Calculated properties

compound  space group  case  functional  remark  result  experiment
(0001)-oriented β-germanium nitride surface  P6₃/m, #176  7.7 Å thin film  DFT (LDA)  -  ionization potential 6.3 eV  -
ordered Hf₀.₇₅Zr₀.₂₅Se₂  P2/m, #10  Sb at the Se position (site 3 of 4), 1 in every 16 substituted  SCAN  doubtful  net spin moment of the cell 0.481 μB; largest spin moment on one atom 0.102 μB  -
Sn₂GeSi₃N₈  Pm, #6  -  DFT-PBE  -  energy of formation -0.4 eV per atom  -
(10-10)-oriented wurtzite aluminum nitride surface  -  8.1 Å thin film  DFT-PBEsol  -  surface energy 2.3 J/m²  -
ordered In₀.₂₅Ga₀.₇₅Se  P3m1, #156  neutral Se interstitial, 32-atom supercell  DFT-r2SCAN  -  theoretical widest gap near the Fermi level 0.804 eV; theoretical gap between filled and empty levels 0.804 eV  -
Na2CdSiO4  C2221  In substituting for Si, 1 in 4  DFT-PBEsol  -  net spin moment of the cell 1 μB; largest spin moment on one atom 0.125 μB  -
Ti3MoN2  Imm2  -  PET-OMat-S (machine-learned potential)  -  energy of formation -1.1 eV per atom  -
(110)-oriented ZrSnS₄ surface  Imma, #74  7.6 Å thin film  DFT (LDA)  -  electron affinity 5.5 eV  -
α-quartz SiO2  P3121  (0001) surface, 16.4 Å film  DFT-PBEsol  -  mean distance to the nearest neighbour 1.605 Å; distance between the film's outermost nuclei 15.45 Å; shortest distance between two atoms 1.520 Å  -
Na₄Br₃F  Pm-3m, #221  -  PET-MAD-S 1.6 (machine-learned potential)  -  bulk modulus 25 GPa  -
tantalum pentoxide  Pmmn, #59  -  DFT-PBE  -  volume 14 Å³ per atom  Ta2O5 (Pmmm): volume = 12.73 Å³/atom (diffraction)
Ti6BSi2  P-62m  neutral Ti vacancy (14-fold site), 27-atom cell, from the pure elements  DFT-PBE  -  defect formation energy 3.7 eV  -
AlIn₂GaO₆  R3, #146  -  DFT-PBE  -  hole mass (harmonic mean over directions) 1.663 m_e; shear modulus (Hill average) 79.18 GPa; Young's modulus (Hill average) 204.3 GPa; elastic constant C11 320.2 GPa; elastic constant C12 142.1 GPa; elastic constant C13 85.59 GPa  -
B₂NP  P3m1, #156  -  GFN1-xTB (tight binding)  -  volume 9 Å³ per atom  -
Al₃PAs₂  P3m1, #156  S at the P position, 1 in every 4 substituted  DFT-PBEsol  doubtful  net spin moment of the cell 0.219 μB; largest spin moment on one atom 0.007 μB  -
(010)-oriented ordered Na₀.₅Li₀.₅S surface  C2/m, #12  9.2 Å thin film  DFT (LDA)  doubtful: it includes the strain energy of another functional's geometry  surface energy 0.6 J/m²  -
B20 CoSi  P213  Ge substituting for Si, 1 in 16  DFT-PBEsol  -  substitution energy 1.0 eV  -
chromium(III) fluoride  R-3c, #167  -  AM05  -  largest spin moment on one atom 2.755 μB  ordered moment = 3 μB (rhombohedral VF3 type, for Cr, neutron diffraction)
(110)-oriented B1 lead selenide surface  -  4.4 Å thin film  SevenNet-0 (machine-learned potential)  -  surface energy 0.2 J/m²  -
ordered Hf₀.₅Zr₀.₅C  R-3m, #166  Ge at the C position, 1 in every 32 substituted  DFT-r2SCAN  doubtful: the k-mesh, or the interpolation on it, may be too coarse  density of states within about 0.4 eV of the Fermi level 0.091 states/eV per atom  -
SnSSe  P3m1, #156  neutral H interstitial, 36-atom supercell  PBE+D3(BJ)  -  largest shift of a host atom 0.385 Å  -
TaWCo6  P-6m2  neutral N interstitial, 24-atom cell, from the pure elements  PET-OMat-S (machine-learned potential)  -  defect formation energy 0.3 eV  -
HfPtS₄  P2/m, #10  2D slab, 2 layers thick  PBE+D3(BJ)  doubtful: the cells may differ in a second way, such as a distortion that only some of them made, so their differences needn't come from the stated change  theoretical band gap 1.0 eV  -
ordered W₀.₅Mo₀.₅Se₂  Pmma, #51  2D slab, 2 layers thick  r2SCAN+D3(BJ)  -  mean distance to the nearest neighbour 2.527 Å; height between the outermost atoms 9.866 Å; mean spacing of the layers 6.540 Å  -
PtPdSi₂  Pmn2₁, #31  Co at the Pd position, 25% Co substitution  DFT-PBEsol  -  density of states within about 0.4 eV of the Fermi level 0.257 states/eV per atom  -
ThCoAu  P6₃/mmc, #194  -  DFT-r2SCAN  doubtful: the cell and its end members may not have kept one structure  energy of mixing from ThAu2 and ThCo2 in the P6/mmm structure 111.2 meV/atom  -
thortveitite-type magnesium pyrophosphate  -  -  PBE0@PBE  -  theoretical widest gap near the Fermi level 8.251 eV; theoretical gap between filled and empty levels 8.251 eV  -
Mo₄S₃Se₂Te₃  Cm, #8  neutral Mo vacancy defect (next to 1 S, 2 Se and 3 Te), vs. pure elements, 24 atoms/cell  DFT (LDA)  -  defect formation energy 3.6 eV  -
(100)-oriented W₅Mo₂ surface  Fmmm, #69  7.9 Å thin film  DFT-PBEsol  -  density of states within about 0.2 eV of the Fermi level 0.954 states/eV per atom  -
Rb₃Cr₂Cl₉  P6₃/mmc, #194  neutral Rb vacancy defect (12-fold site), 28-atom supercell  DFT-PBEsol  -  net spin moment of the cell 11 μB; largest spin moment on one atom 2.487 μB  -
BaCd₂P₂  P-3m1, #164  Si at the P position, 1 in every 12 substituted  DFT-PBEsol  -  theoretical widest gap near the Fermi level 0.462 eV; theoretical gap between filled and empty levels 0.000 eV  undoped BaCd2P2 (P-3m1): band gap = 1.46 eV (powder, photoluminescence)
(110)-oriented chalcopyrite copper indium diselenide surface  -  4.1 Å thin film  SevenNet-0 (machine-learned potential)  -  surface energy 0.2 J/m²  -